First-principles data

| Crystal | Space group | Case | measured | Method | Remark | Result |
|---|---|---|---|---|---|---|
| manganese niobium selenide (MnNb3Se8) | R3m, rhombohedral | - | - | r²SCAN+rVV10 | - | largest site-resolved magnetic moment 2.93 μ_B; Js 0.00 T; energy advantage of parallel spin alignment over the best alternative arrangement -1 meV per magnetic atom |
| Ba2GaSbO6 | Fm-3m, cubic | - | - | r2SCAN meta-GGA | - | ρ 7.13 g cm⁻³; decomposition energy (negative if stable) -7 meV per atom; energy of cohesion 5.07 eV per atom |
| strontium copper rhodium nitride (SrCu2RhN3) | Pmm2, orthorhombic | - | - | r2SCAN meta-GGA | - | ρ 4.52 g cm⁻³; decomposition energy (negative if stable) 205 meV per atom; energy of cohesion 4.28 eV per atom; DOS at EF 0.29 per eV per atom |
| Sb2F5 | P21, monoclinic | - | - | r²SCAN+rVV10 | - | ρ 4.87 g cm⁻³; decomposition energy (negative if stable) 57 meV per atom; energy of cohesion 3.77 eV per atom |
| MgB13H11 | C2/m, monoclinic | - | - | HSE06 hybrid DFT | - | calculated smallest valence-to-conduction band separation at the same k-point 5.35 eV |
| nickel palladium telluride (Ni3Pd5Te) | C2/m, monoclinic | - | - | r2SCAN meta-GGA | the magnetic order is undecided | largest site-resolved magnetic moment 0.87 μ_B; Js 0.24 T; magnitude of the spin polarisation P at the Fermi energy 32 %; energy advantage of parallel spin alignment over the best alternative arrangement 0.1 meV per magnetic atom |
| Sr2Ge2Si | P-1, triclinic | - | - | r2SCAN meta-GGA | - | ρ 4.19 g cm⁻³; decomposition energy (negative if stable) -2 meV per atom; energy of cohesion 3.79 eV per atom; DOS at EF 0.29 per eV per atom |
| sodium niobium nitride (NaNbN2) | R-3m, rhombohedral | - | - | HSE06 hybrid DFT | - | calculated smallest valence-to-conduction band separation at the same k-point 2.27 eV; ρ 5.05 g cm⁻³ |
| Sr-Ru compound Sr5Ru3 | I4/mcm, tetragonal | - | - | r2SCAN meta-GGA | - | cell volume per atom 30.8 Å^3/atom |
| La3Rh2Pt | Cmcm | - | - | r2SCAN meta-GGA | - | ΔEf -0.95 eV per atom |
| lanthanum gold silicide (La3Au5Si2) | P21/m, monoclinic | - | - | r2SCAN meta-GGA | - | total magnetic moment per atom 0.00 μB per atom |
| radium rhodium copper hydride (RaRhCuH6) | Pbcm, orthorhombic | - | - | r2SCAN meta-GGA | - | ΔEf -0.36 eV per atom |
| α-quartz SiO2 | P3121, trigonal | - | volume = 12.56 Å³/atom (diffraction) | r²SCAN+U | - | cell volume per atom 12.7 Å^3/atom |
| MnCrVS3 | P6322 | - | - | r²SCAN+rVV10 | - | shear elastic modulus 44 GPa; tensile modulus 115 GPa |
| PdAu2 | Immm | - | - | r2SCAN meta-GGA | - | total magnetic moment per atom 0.00 μB per atom |
| Mn-Pd-Zn compound MnPdZn | P4/mmm, tetragonal | - | - | r2SCAN meta-GGA | - | ρ 8.79 g cm⁻³; decomposition energy (negative if stable) 42 meV per atom; energy of cohesion 3.32 eV per atom; DOS at EF 0.39 per eV per atom |
| Mn2RhPt | Pmmm | - | - | r2SCAN meta-GGA | - | shear elastic modulus 88 GPa; tensile modulus 224 GPa |
| Cs2NaEuF6 | Fm-3m | - | - | HSE06 hybrid DFT | - | calculated energy band gap 5.22 eV |
| CoSc2S4 | Fd-3m | - | - | r2SCAN meta-GGA | - | bulk modulus 81 GPa |
| niobium vanadium nitride (Nb2VN3) | P63/mmc, hexagonal | double counting: following, bands: r2scan, kelvin: 600 | - | r²SCAN+DMFT at 600 K | - | minimum of the magnetic-ion character at the VBM and at the CBM (DMFT, 0 if gapless or if the gap is set by a wide band) 0.00 % |
| scandium titanium nitride (Sc10Ti13N27) | C2/m, monoclinic | - | - | r2SCAN meta-GGA | - | cell volume per atom 11.0 Å^3/atom |
| Li8LuScTi4Te13 | P3m1, trigonal | double counting: fixed, bands: r2scan, kelvin: 600 | - | r²SCAN+DMFT at 600 K with a fixed double counting | - | minimum of the magnetic-ion character at the VBM and at the CBM (DMFT, 0 if gapless or if the gap is set by a wide band) 0.00 % |
| scandium vanadium telluride (Sc2VTe5) | C2/m, monoclinic | - | - | HSE06+D3 | - | calculated energy band gap 0.56 eV |
| tantalum oxide (TaO2) | Immm, orthorhombic | - | TaO2 (P42/mnm): band gap = 0.3 eV (film, spectroscopic ellipsometry) | HSE06 hybrid DFT | - | calculated energy band gap 1.59 eV |
| GeS2 | P6222, hexagonal | - | GeS2 (phase not stated): density = 3.01 g/cm³, cohesive energy = 3.63 eV per atom (heats of formation) | r²SCAN+rVV10 | - | ρ 2.60 g cm⁻³; decomposition energy (negative if stable) 318 meV per atom; energy of cohesion 3.49 eV per atom |
| BiVO4 | P21/c | - | - | r2SCAN meta-GGA | - | calculated smallest valence-to-conduction band separation at the same k-point 3.27 eV |
| Sr2ON2 | I41/amd, tetragonal | - | - | HSE06 hybrid DFT | - | calculated smallest valence-to-conduction band separation at the same k-point 1.51 eV; ρ 4.49 g cm⁻³; decomposition energy (negative if stable) 42 meV per atom |
| bismuth aluminum ruthenium telluride (BiAlRuTe5) | C2/m, monoclinic | - | - | r²SCAN+rVV10 | - | cell volume per atom 29.6 Å^3/atom |
| Bi2Ir2O7 | Fd-3m | - | band gap = 0 eV (a metal, no gap) | r2SCAN meta-GGA | - | calculated energy band gap 0.00 eV |
| lithium beryllium oxide (Li2BeO2) | Ibam, orthorhombic | - | - | G0W0 with the Bethe-Salpeter equation (from r²SCAN) | - | calculated optical gap E_opt from G_0W_0 plus the Bethe-Salpeter equation 8.18 eV; G0W0-BSE energy of the first direct exciton 8.18 eV; calculated electron–hole binding energy counted in the optical gap E_opt 0.96 eV |
| LiFeSi2O6 | I-42d | - | - | r²SCAN+U | - | bulk modulus 50 GPa |
| lithium niobium oxide (Li3Nb6O11) | P-3m1, trigonal | - | - | r2SCAN meta-GGA | - | bulk modulus 124 GPa |